Simulation summary

Task: estimate the r²SCAN+rVV10 result for HgZnBe2Te4 [I-4].
Answer: net moment 0.00 μB per atom

Q: What does r²SCAN+rVV10, for the best-conducting or the mean polarisation give for BaPbBiSb [Pmmm]?
A: The energy of the lowest plasmon for the best-conducting or the mean polarisation is 10.74 eV.

Task: estimate the HSE06+D3 result for Bi3TeI7 [P3m1].
Answer: volume 38.9 Å³ per atom

Task: estimate the r²SCAN+rVV10 result for Cs2NaSbS4 [I-42m].
Answer: largest coupling of a longitudinal thickness vibration 8.4 %, largest longitudinal piezoelectric stress coefficient 0.36 C/m², largest transverse coefficient e31,f of a clamped film 0.60 C/m², largest harvesting figure e31,f²/ε 5.1 GPa and hydrostatic piezoelectric coefficient 0.0 pC/N

Task: estimate the r²SCAN+D4 result for ZrTe2Br5 [C2/m].
Answer: density 4.42 g/cm³ and energy above competing phases 1 meV/atom

Q: What does DFT (PBEsol) give for SrCu2Si2 [I4/mmm] (compare: mixture)?
A: The volume in PBEsol is 16.82 Å³ per atom and the formation energy in PBEsol is -0.403 eV per atom.
When it is measured, the volume is 17.64 Å³/atom (diffraction).

Q: What does a learned potential, harmonic, on a structure that the potential relaxed and DFT didn't give for La3Ni20Sb6 [Fm-3m] (element: La)?
A: The lowest optical phonon at Γ (negative if imaginary) by a learned potential is -80 cm⁻¹, the highest phonon at Γ without the LO shift by a learned potential is 285 cm⁻¹, the lowest phonon among the waves that double the cell (negative if imaginary) by a learned potential is -94 cm⁻¹, the most imaginary phonon (negative, or 0 if there is none) by a learned potential is -94 cm⁻¹ and the top of the phonon spectrum by a learned potential is 290 cm⁻¹.

Task: estimate the r²SCAN+rVV10 result for Fe2P-type barium iodide.
Answer: static permittivity 11.2

Q: What does r²SCAN+rVV10 give for TlTaSe2 [P-6m2]?
A: The net moment is 0.00 μB per atom.

Task: estimate the r²SCAN, averaged at 300 K result for RbSnSb [P63mc].
Answer: mean hole mass 0.33 mₑ

Task: estimate the r²SCAN+rVV10 result for CdSn4Te5 [R-3m].
Answer: computed band gap 0.00 eV

Q: What does Boltzmann equation in PET-MAD (on a structure that the potential relaxed and DFT didn't) give for ZrGeO4 [I41/a] (temperature: 600)?
A: The free path beyond which half of the heat is carried at 600 K by the Boltzmann equation in a learned potential is 12.0 nm.

Task: estimate the r²SCAN, Reuss's bound at 300 K result for Mg2Pd5CdPb2 [R3m].
Answer: Reuss bulk modulus at 300 K by r2SCAN 97.6 GPa

Q: What does r2SCAN meta-GGA give for GeF3 [P2_1/c]?
A: The density is 3.65 g/cm³, the energy above competing phases is 10 meV/atom and the cohesive energy is 4.05 eV/atom.

Q: What does r2SCAN meta-GGA give for BaTeF6 [Fdd2]?
A: The energy of formation is -3.02 eV per atom.

Task: estimate the r²SCAN+rVV10 result for CsHgBr3 [Pmm2].
Answer: volume 34.9 Å³ per atom
Experimentally, CsHgBr3 (P32) has a volume of 37.04 Å³/atom (296 K, diffraction).

Q: What does r2SCAN meta-GGA give for LaPd3S4 [Pm-3n]?
A: The energy of formation is -1.12 eV per atom.

Task: estimate the r2SCAN meta-GGA result for LaAgSi2 [Cmcm].
Answer: net moment 0.00 μB per atom

Q: What does r2SCAN meta-GGA give for Ba2TaNbO6 [Fm-3m]?
A: The energy of formation is -3.14 eV per atom.

Task: estimate the DFT (PBE) result for ScZnGe [Pnma].
Answer: volume 17.7 Å³ per atom

Task: estimate the r²SCAN, of the electrons alone, at long wavelengths result for LiSbS2 [Cmc21].
Answer: birefringence 0.720 and refractive index 2.870

Task: estimate the r2SCAN meta-GGA result for NbNiTl [F-43m].
Answer: volume 18.0 Å³ per atom

Task: estimate the PET-OMAD result for ZrIrSn [F-43m].
Answer: rise of pressure for each kelvin at fixed volume and 300 K by a learned potential 3.33 MPa/K

Q: What does HSE06 hybrid DFT give for BaCuSeF [P4/nmm]?
A: The computed least direct gap is 2.61 eV, the density is 6.00 g/cm³ and the energy above competing phases is -22 meV/atom.
As measured, it has a band gap of 3.0 eV (298 K, bulk sample, undoped).